Ge2LaNi2Zr (P-3m1, #164) | MACE-MPA-0 (machine-learned potential) | volume 18.7 Å^3/atom
Al3Ga (Cmmm, #65) | DFT (r2SCAN) | volume 16.1 Å^3/atom
Co4MoTi5 (P4/mmm, #123), -0.75% biaxial strain in the (110) plane | MACE-MPA-0 (machine-learned potential) | volume 13.6 Å^3/atom
zinc-blende GeSi | DFT (PBEsol) | volume 21.2 Å^3/atom
Cs2K2Te4Ti (C222, #21) | MACE-MPA-0 (machine-learned potential) | volume 53.8 Å^3/atom
Ni3W (P63/mmc, #194) | HISS | volume 11.4 Å^3/atom
Al3Pt2Sc (P6/mmm, #191) | DFT (r2SCAN) | volume 16.6 Å^3/atom
AlGaGe2Ta8 (P422, #89) | HSEsol+SOC | volume 16.5 Å^3/atom
chalcopyrite zinc silicon nitride | PET-OMAD-S (machine-learned potential) | volume 10.2 Å^3/atom
niobium arsenide (I41md, #109), +1% biaxial strain in the (110) plane | DFT (r2SCAN) | volume 17.9 Å^3/atom [expt.: unstrained NbAs (I41md): volume 17.39 Å³/atom (diffraction)]
LaO6Ra2Sb (R-3, #148), -1.5% uniaxial strain along [11-20] | DFT (r2SCAN) (remark: doubtful) | volume 16.6 Å^3/atom
As3B7P2Sb2 (R3m, #160), +1.2% biaxial strain in the (11-20) plane | CAM-B3LYP | volume 14.6 Å^3/atom
CuGaHg2Te4 (I-42m, #121) | DFT (LDA) | volume 30.0 Å^3/atom
ZrPt2Ni (P4/mmm) | hybrid DFT (HSE06) | volume 15.1 Å^3/atom
BBi5Ga3In (R3m, #160) | HSE03 | volume 31.1 Å^3/atom
wurtzite cadmium selenide (P63mc, #186) | DFT (r2SCAN) | volume 29.0 Å^3/atom [expt.: volume 28.05 Å³/atom (diffraction)]
O6PRa2Y (Fm-3m, #225) | BEEF-vdW | volume 13.8 Å^3/atom
GaAl5Sb6 (P3m1) | DFT (r2SCAN) | volume 29.4 Å^3/atom
CsNbO4Rb2 (I-42m, #121) | SG4 | volume 25.0 Å^3/atom
CaMg6Y (P-6m2, #187) | r²SCAN-L | volume 25.1 Å^3/atom
K2CuBr (Cmcm) | DFT (r2SCAN) | volume 35.1 Å^3/atom
D019 SnTi3 | DFT (r2SCAN) | volume 17.8 Å^3/atom
Lu3N2 (P-3m1) | DFT (PBEsol) | volume 16.0 Å^3/atom
AlAs3Ga2 (I-4m2, #119) | DFT (r2SCAN) | volume 22.8 Å^3/atom
CoMn5 (P-62m, #189) | DFT (r2SCAN) | volume 10.3 Å^3/atom
CuAu-I-type MnPt, +1.5% biaxial strain in the (110) plane | DFT (PBEsol) | volume 14.1 Å^3/atom [expt.: unstrained MnPt (P4/mmm): volume 14.66 Å³/atom (diffraction)]
RuGe2 (C2/m), at 20 GPa | DFT (r2SCAN) | volume 14.1 Å^3/atom
La4S3Se3 (Pmc21, #26) | N12 | volume 25.8 Å^3/atom
NiTa (P4/nmm) | hybrid DFT (HSE06) | volume 14.2 Å^3/atom
MoV2S6 (R-3), +1.6% uniaxial strain along [11-20] | DFT (LDA) | volume 16.0 Å^3/atom
ZrTe2S (P21/m) | r²SCAN+D3(BJ)-ATM | volume 26.9 Å^3/atom
AsIn4N3 (Pmm2, #25) | GFN1-xTB (tight binding) | volume 19.1 Å^3/atom